Simulation summary

We ran HSEsol on WI2Cl4 (C2/m) and found that its theoretical Eg (direct) is 1.13 eV and its ρ is 4.30 g/cm³.

We ran r²SCAN on Li4Zn3Pb (I-42d) and found that its E_form is -0.3 eV atom⁻¹.

When Sn2IF3 (P-3m1) is calculated with HSE, the theoretical VBM–CBM gap is 3.0 eV.

We ran DD-r²SCANH with spin-orbit coupling on RbAuI2 (I-42m) and found that its theoretical VBM–CBM gap is 4.0 eV.

We ran r²SCAN+U+rVV10 on Co2WCl7 (P2/c) and found that its E_form is -1.0 eV atom⁻¹.

When Na2ZrI6 (No. 227) is calculated with GGA-PBE, the net magnetic moment μ is 0.0 Bohr magnetons per atom.

When SnNb5Se8 (No. 12) is calculated with r²SCAN, the net magnetic moment μ is 0.0 Bohr magnetons per atom.

We ran r²SCAN on LiRhH3 (Pm-3m) and found that its average volume per atom is 8 Å3/atom.

When RbNaPb2Se3 (No. 2) is calculated with r²SCAN with spin-orbit coupling, the VBM spin splitting (r2SCAN) is 0.000 meV, the Rashba parameter at the VBM (r2SCAN) is 0.00 eV Å, the CBM spin splitting (r2SCAN) is 0.000 meV, the Rashba parameter at the conduction band minimum (r2SCAN) is 0.00 eV Å and the ΔE_valley (VBM, r2SCAN) is 0.000 meV.

We ran HSE on CsLaHf2S6 (P-31m) and found that its theoretical Eg (direct) is 3.18 eV.

We ran HSE on Rb2Se (rubidium selenide) (No. 62) and found that its theoretical Eg (direct) is 2.74 eV.

When Na4MnO2Te2 (No. 131) is calculated with r²SCAN, the net magnetic moment μ is 0.0 Bohr magnetons per atom.

When BiAl4Se5 (P1) is calculated with r²SCAN+rVV10, the average volume per atom is 26 Å3/atom.

We ran r²SCAN+rVV10 on Rb2Mn3SnAs4 (Cm) and found that its maximum local magnetic moment is 3.99 μ_B, its μ0M is 0.00 T and its energy change from FM to the most stable non-FM ordering is -335.8 meV per magnetic atom.

When NaSmB4O8 (No. 18) is calculated with r²SCAN+rVV10, the average volume per atom is 11 Å3/atom.

We ran r²SCAN+U on CsFe2F7 (No. 26) and found that its net magnetic moment μ is 0.0 Bohr magnetons per atom.

When LaMgAl (Imma) is calculated with r²SCAN, the shear modulus is 35 GPa and the Young's modulus of elasticity is 85 GPa.

When Na4SnO4 (sodium orthostannate) (No. 2) is calculated with r²SCAN, the ρ is 3.42 g/cm³, the formation energy with respect to competing phases is 26 meV per atom and the atomization energy per atom is 3.81 eV atom⁻¹.

We ran r²SCAN on Cs3P7 (R3c) and found that its electronic contribution to the dielectric constant from r2SCAN is 4.04.

We ran r²SCAN+rVV10 on Na2AgSb (No. 63) and found that its net magnetic moment μ is 0.0 Bohr magnetons per atom.

We ran GGA-PBE on CsPt2Ga (No. 122) and found that its average volume per atom is 29 Å3/atom.

We ran r²SCAN on NdRhSb (P-62m) and found that its E_form is -1.0 eV atom⁻¹.

We ran r²SCAN on TaCoGe (No. 129) and found that its incompressibility is 223 GPa.

We ran r²SCAN on B1 manganese(II) oxide and found that its average volume per atom is 11 Å3/atom. Measurements on it find a volume of 10.98 Å³/atom (diffraction).